First-principles data

We ran r²SCAN on the (110) surface of Heusler MnNi2Sb [Fm-3m] (8.4 Å film) and found that its electronic DOS in a window of about ±0.2 eV centered on the Fermi energy is 0.564 states/eV per atom, its spin polarisation of the electronic states near the Fermi level is -21.51 % and its largest local spin magnetic moment μ_spin is 4.133 μ_B. When SnSi3O8 [C2] is calculated with GGA-PBEsol, the volume per atom is 15.6 Å³/atom. When a 2D sheet of 3R-MoSSe (4 layers) is calculated with PBE+D3(BJ) (remark: doubtful: the gap is so narrow that the bands may be crossed or inverted), the calculated energy gap is 0.02 eV. Measurements on MoSSe (Janus 1H monolayer, P3m1) find an optical gap of 1.75 eV (monolayer, 77 K, photoluminescence). We ran GGA-PBE on the (10-10) surface of hexagonal Pd2Ge [P-62m] (11.6 Å film) and found that its electronic DOS in a window of about ±0.2 eV centered on the Fermi energy is 0.289 states/eV per atom. We ran WC on W substituting for Mo (site 4 of 4) in Mo4SeTe7 [P3m1] (1 in 12) and found that its calculated largest eigenvalue gap in the neighborhood of the Fermi level is 0.412 eV and its calculated E_LUMO − E_HOMO is 0.412 eV. We ran GGA-PBE on the NiZnSn₂ (101̄0) surface [P3̄m1] (14.4 Å film) (remark: doubtful: it includes the strain energy of another functional's geometry) and found that its surface energy σ is 0.73 J m-2. We ran WC on the Zr₄CN (100) surface [Cmmm] (7.6 Å film) and found that its electron work function is 2.95 eV. When BeGeAs₂ [R3m] is calculated with PET-MAD-S 1.6 (machine-learned potential), the stiffness matrix element C44 is 44.14 GPa. We ran PBE+D3 on Si substituting for As in SbAsF6 [Pm] (1 in 4) and found that its total spin moment per cell is 1 μ_B and its largest local spin magnetic moment μ_spin is 0.666 μ_B. We ran GGA-PBE on a neutral Ti vacancy (5-fold site) in Ba2YTi3O8 [P4/mmm] (28-atom cell, from the pure elements) and found that its energy of formation is 1.89 eV. When a chlorine-for-sulfur substitution (Cl_S) in a sheet of TaS₂ (1 in 24) is calculated with GGA-PBEsol, the electron work function is 5.24 eV. When NaCl-type LaAs is calculated with PET-OMAD-S (machine-learned potential), the volume per atom is 28.9 Å³/atom. When it is measured, the volume is 29.09 Å³/atom (diffraction). We ran PBE+D3(BJ) on a 2D sheet of MoReS₂Se₂ [Cm] (2 layers) (remark: doubtful) and found that its electron work function is 4.50 eV. We ran r²SCAN on Ti4AgCu [P4/mmm] and found that its calculated energy gap is 0.00 eV. We ran GGA-PBEsol on a gallium-for-zinc substitution (Ga_Zn) (site 2 of 2) in Zn₃P₂S₈ [P4̄n2] (1 in 6) (remark: doubtful) and found that its total spin moment per cell is 0.083 μ_B and its largest local spin magnetic moment μ_spin is 0.028 μ_B. We ran rev-vdW-DF2 on a 2D sheet of ScGe₂SbSe₅ [P3m1] (1 layer) and found that its calculated energy gap is 0.77 eV. When the neutral lithium interstitial (Liᵢ) in Mg₂ZnO₃ [Immm] (30-atom cell) is calculated with GGA-PBE, the maximum atomic displacement in the host lattice is 0.449 angstrom. When an indium-for-tin substitution (In_Sn) in KLiSnN₂ [P4̄m2] (16.7% In) is calculated with GGA-PBEsol, the largest local spin magnetic moment μ_spin is 0.113 μ_B. We ran PET-OMat-S (machine-learned potential) on the ordered PbSe₀.₈Te₀.₂ (110) surface [C2/m] (8.2 Å film) and found that its surface energy σ is 0.30 J m-2. We ran TASK on Bi substituting for Te (next to 3 W) in WMoSe2Te2 [P3m1] (1 in 8) (remark: doubtful: the moment doesn't fit the electron count, so bands are partly filled on this k-mesh) and found that its total spin moment per cell is 0.875 μ_B and its largest local spin magnetic moment μ_spin is 0.135 μ_B. When ordered PbS₀.₅Se₀.₅ [Pm] is calculated with HSE, the calculated largest eigenvalue gap in the neighborhood of the Fermi level is 0.978 eV and the calculated E_LUMO − E_HOMO is 0.978 eV. Experimentally, PbS0.5Se0.5 (alloy, Fm-3m) has a band gap of 0.33 eV (300 K). We ran GGA-PBEsol on the TiPdGe (101̄0) surface [P6̄2m] (3.8 Å film) and found that its electronic DOS in a window of about ±0.2 eV centered on the Fermi energy is 1.285 states/eV per atom. When the InBP₂ (112̄0) surface [P3m1] (3.7 Å film) is calculated with PBE+D3(BJ) (remark: doubtful: it includes the strain energy of another functional's geometry), the surface energy σ is 0.31 J m-2. We ran GGA-PBE on the PtSTe (112̄0) surface [P3m1] (9.6 Å film) and found that its electron work function is 5.02 eV.